First-principles data

Li3TlGa2O6 (P-31m, #162) by HSE → theoretical smallest direct gap 3.03 eV, theoretical energy gap including spin-orbit interaction 3.01 eV
Li2Te2O5 (Pbcn, #60) by HSE → theoretical smallest direct gap 4.37 eV
Mg2GaO2(BO3) (Pbam, #55) by r²SCAN → theoretical smallest direct gap 5.06 eV
Ag2Ga2TeS3 (C2, #5) by HSE → theoretical smallest direct gap 1.92 eV
argyrodite Ag8GeS6 by HSE → theoretical smallest direct gap 1.53 eV, theoretical energy gap including spin-orbit interaction 1.51 eV, density ρ 6.05 g/cc, formation energy with respect to competing phases -17 meV/atom; vs expt.: band gap = 1.4 eV (single crystal), band gap = 1.39 eV (single crystal, photocurrent quantum yield spectra), density = 6.21 g/cm³ (α, orthorhombic, experimental)
Ag3InF6 (P21/c, #14) by HSE → theoretical smallest direct gap 2.74 eV
GeO2 (Pbcn, #60) by HSE → theoretical smallest direct gap 4.04 eV, theoretical energy gap including spin-orbit interaction 4.01 eV; vs expt.: GeO2 (rutile, P42/mnm): band gap = 4.6 eV (single crystal, spectroscopic ellipsometry), band gap = 4.68 eV
bixbyite-type Bi2O3 by HSE → theoretical smallest direct gap 2.71 eV, theoretical energy gap including spin-orbit interaction 1.94 eV, density ρ 9.08 g/cc, formation energy with respect to competing phases 129 meV/atom; vs expt.: Bi2O3 (P21/c): band gap = 2.8 eV (approximate); Bi2O3 (α, P21/c): density = 9.4 g/cm³ (X-ray density); Bi2O3 (β, tetragonal, P-421c): band gap = 2.58 eV
LiCu3HfS4 (P-43m, #215) by HSE → theoretical smallest direct gap 3.26 eV, theoretical energy gap including spin-orbit interaction 3.13 eV
Ag32O16N15HS8 (P1, #1) by r2SCANh → theoretical smallest direct gap 1.75 eV, density ρ 6.39 g/cc
LuHfTaO6 (Pna21, #33) by HSE → theoretical smallest direct gap 6.12 eV, density ρ 9.51 g/cc
SrSO4 (Cmcm) by HSEsol → theoretical smallest direct gap 8.09 eV, density ρ 3.57 g/cc, formation energy with respect to competing phases -310 meV/atom; vs expt.: SrSO4 (celestine, Pnma): density = 3.971 g/cm³ (299 K)
Na3MgP2O6N (C2221, #20) by HSE → theoretical smallest direct gap 5.64 eV
Bi2Mg10Te7 (Imm2, #44) by HSE → theoretical smallest direct gap 2.12 eV, theoretical energy gap including spin-orbit interaction 1.79 eV
zinc-blende ZnS (F-43m, #216) by HSE → theoretical smallest direct gap 3.38 eV; vs expt.: band gap = 3.66 eV (zincblende, 300 K, direct)
BaPbO2 (C2/c) by HSE → theoretical smallest direct gap 2.57 eV
BaZn3(NH2)3ClF4 (P1, #1) by HSE → theoretical smallest direct gap 5.24 eV, theoretical energy gap including spin-orbit interaction 5.24 eV, density ρ 3.50 g/cc, formation energy with respect to competing phases 41 meV/atom
RbCdBr3 (Pnma) by HSE → theoretical smallest direct gap 2.62 eV, theoretical energy gap including spin-orbit interaction 2.54 eV
Cd(OH)F (P-3m1) by HSE06+D3 → theoretical smallest direct gap 4.01 eV, theoretical energy gap including spin-orbit interaction 3.99 eV, density ρ 5.33 g/cc, formation energy with respect to competing phases 100 meV/atom
LiAl7O2N6 (P2/m) by GGA-PBEsol → theoretical smallest direct gap 3.81 eV
K2BaTe2 (P212121, #19) by rev-vdW-DF2 → theoretical smallest direct gap 1.97 eV, theoretical energy gap including spin-orbit interaction 1.72 eV
AgAs2O6 (C2/m, #12) by HSE → theoretical smallest direct gap 2.06 eV
BPS3 (R-3, #148) by HSE → theoretical smallest direct gap 4.08 eV
Ba6Ga10Al2O23(O2) (C2, #5) by HSE → theoretical smallest direct gap 4.98 eV, theoretical energy gap including spin-orbit interaction 4.96 eV
InGaTeO6 (P321, #150) by HSEsol → theoretical smallest direct gap 3.29 eV, theoretical energy gap including spin-orbit interaction 3.29 eV, density ρ 6.90 g/cc, formation energy with respect to competing phases 19 meV/atom
CaSiF6 (P42/mcm) by HSE → theoretical smallest direct gap 9.99 eV
Na8TiAs4 (Fd-3m) by HSE → theoretical smallest direct gap 1.77 eV, theoretical energy gap including spin-orbit interaction 1.72 eV
Li2HfO3 (C2/c, #15) by HSE → theoretical smallest direct gap 6.14 eV, density ρ 6.65 g/cc, formation energy with respect to competing phases 5 meV/atom; vs expt.: Li2HfO3 (Cc): density = 6.54 g/cm³ (directly measured, not X-ray density)
BaHg3ZnTe5 (P213) by r2SCAN+rVV10 → theoretical smallest direct gap 0.77 eV
Rb2TeO4 (C2/m) by HSE → theoretical smallest direct gap 4.74 eV, theoretical energy gap including spin-orbit interaction 4.61 eV
MgZnGeO4 (P4122, #91) by HSE → theoretical smallest direct gap 4.84 eV, theoretical energy gap including spin-orbit interaction 4.73 eV, density ρ 5.23 g/cc, formation energy with respect to competing phases -6 meV/atom
YMgSiO4F (C2/c, #15) by HSE → theoretical smallest direct gap 7.29 eV